Calculated properties

hexagonal La2O3, strained +3% in shear between [1-100] and [0001] by HSE06 -> calculated energy band gap 5.25 eV [observed: unstrained La2O3 (P-3m1): band gap 6.0 eV (indirect, approximate)]
Na2ScCrSe4 in P2/m, spins up-up-down by HSE06 -> largest atomic spin magnetic moment 3.118 Bohr magnetons, energy relative to the ferromagnetically initialized state 13.95 meV per Cr atom
Rh2NiAg3 in C2/m, no. 12 by HSE06 -> magnetic moment 0.47 Bohr magnetons per atom
C4H6N6O3 in C2/c, no. 15 by rVV10 -> volume 9.5 A^3/atom [observed: volume 9.76 Å³/atom (100 K, diffraction)]
Na2FeO4 in Cmcm, no. 63 by PBEsol -> heat of formation -1.38 eV per atom [observed: Na2FeO4 (phase not stated): formation enthalpy -251 kcal/mol, or -1.55 eV/atom]
MgLa2MoO6 in R-3, no. 148 by LDA+U -> magnetic moment 0.20 Bohr magnetons per atom
Sr2AgO2Br in R-3m, no. 166 by r2SCAN -> median energy of optical transitions 7.824 eV
MgAlInGeO6 in R3 by RPA@r2SCAN -> heat of formation -2.50 eV per atom
fcc In by WC -> volume 25.8 A^3/atom [observed: In (I4/mmm): volume 26.02 Å³/atom (diffraction)]
Mo2Sb3 in R-3c by HSE06 -> heat of formation 0.22 eV per atom
CuCdGe2As4 in I-4, no. 82, (001) biaxial strain, ε = -1.2% by r2SCAN (remark: doubtful: the average over energy may be far from the value at the Fermi level itself, and can even change the other way) -> density of states N(E) averaged over approximately EF ± 0.2 eV 0.442 states/eV per atom
BaPd2Si in P63/mmc, no. 194 by TM (remark: doubtful: it includes the strain energy of another functional's geometry) -> heat of formation -0.63 eV per atom
TlPbBr3 in Pnma by HSE06 -> calculated min. direct gap 3.698 eV
1T-NbSe2 by rVV10 -> second-order elastic constant C13 18.74 GPa, second-order elastic constant C33 53.18 GPa, second-order elastic constant C44 15.32 GPa, Poisson's ratio (Hill) 0.244
NiCoGe in I4mm, no. 107 by HSE06 (remark: doubtful: it relaxed to a cell whose proportions differ from the given one's by over 8%) -> magnetic moment 0.71 Bohr magnetons per atom
Li2HgSnS2Se2 in Fmm2, no. 42 by LDA -> calculated min. direct gap 0.914 eV
YFeB in P4/nmm, no. 129 by MACE-MPA-0 (machine-learned potential) -> volume 16.1 A^3/atom
TiNi6Al in Pmm2, on the lattice of TiCu6Al by PBEsol+SOC -> calculated energy band gap 0.00 eV
C12O12Ru4S4 in I-43m, no. 217 by TASK (remark: doubtful) -> electron effective mass m* 5.01 m₀
CsScCuF6 in P312, no. 149 by PBEsol -> calculated energy band gap 0.00 eV
Ga5N2PAs2 in R3m, no. 160 by OFR2 (remark: doubtful: it includes the strain energy of another functional's geometry) -> heat of formation -0.23 eV per atom
Zn2SnSe4 in I-42m, no. 121 by evGW0@PBEsol -> calculated min. direct gap 1.808 eV
Se in R-3m, no. 166, under 1.5 GPa pressure by rev-vdW-DF2 -> refractive index at a wavelength of 193 nm 1.702, imaginary refractive index (193 nm) 1.013 [observed: Se (amorphous) at ambient pressure: refractive index 2.45 (at 2000 nm)]
Mn2FeNi9 in P-3m1 by r2SCAN -> magnetic moment 1.38 Bohr magnetons per atom
ordered Mg0.4Hg0.6S0.4Te0.6 in Imm2, no. 44, under 6 GPa pressure by PBEsol -> volume 22.1 A^3/atom
LaZn2Si2N in P4/mmm, no. 123 by MACE-MPA-0 (machine-learned potential) -> heat of formation -0.25 eV per atom
In3AlNAs3 in P3m1, no. 156, (0001) biaxial strain, ε = +2.4% by PBEsol -> strain-induced change in total energy 10.46 meV/atom, mean in-plane stress σ∥ (positive = tensile) 2.854 GPa
W3Au in Pm-3n, no. 223, under uniaxial strain of -0.8% in the [111] direction by rev-vdW-DF2 (remark: doubtful) -> density of states N(E) averaged over approximately EF ± 0.2 eV 0.633 states/eV per atom
N in P42/mnm by HSE06+D3(BJ) -> calculated energy band gap 8.77 eV [observed: N2 (Pa-3): optical gap 8.5 eV (film, 6 K, VUV absorption)]
SrNa2S2 in I4/mmm, no. 139, at the lattice parameters of SrAg2S2 by PET-OMAD-S (machine-learned potential) -> second-order elastic constant C44 8.43 GPa, Poisson's ratio (Hill) 0.359
Ba2FeTaO6 in P4/mmm by r2SCAN (remark: not the ground state) -> volume 13.5 A^3/atom
SnC in P3m1, no. 156 by TPSS (remark: doubtful: it includes the strain energy of another functional's geometry) -> heat of formation 1.13 eV per atom